HSE06+D3 gives Ba$_{2}$OTe (P4/nmm, no. 129) a formation energy of -2.46 eV/atom.

r2SCANh predicts that La$_{4}$Ga$_{2}$O$_{9}$ cuspidine has a formation energy of -3.25 eV/atom.

HSE06 predicts that AgIn$_{5}$Te$_{8}$ (P$\bar{4}$2m, no. 111) has a formation energy of -0.43 eV/atom. In the lab, AgIn5Te8 (P-42m) shows a formation enthalpy of -507 kJ/mol (at 298 K, by electromotive force measurements).

r2SCAN+rVV10 gives YCo$_{2}$Ge$_{2}$ (I4/mmm, no. 139) a formation energy of -0.58 eV/atom.

r2SCAN+U gives Mg$_{2}$MnF$_{6}$ (P$\bar{3}$1m, no. 162) a formation energy of -3.53 eV/atom.

r2SCAN+rVV10 predicts that Pd5Te6 (C2/m) has a formation energy of -0.28 eV/atom.

r2SCAN+rVV10 predicts that La$_{3}$ZnSi$_{2}$ (Pnma, no. 62) has a formation energy of -0.67 eV/atom.

r2SCAN+rVV10 predicts that In$_{5}$Te (P$\bar{1}$, no. 2) has a formation energy of -0.11 eV/atom.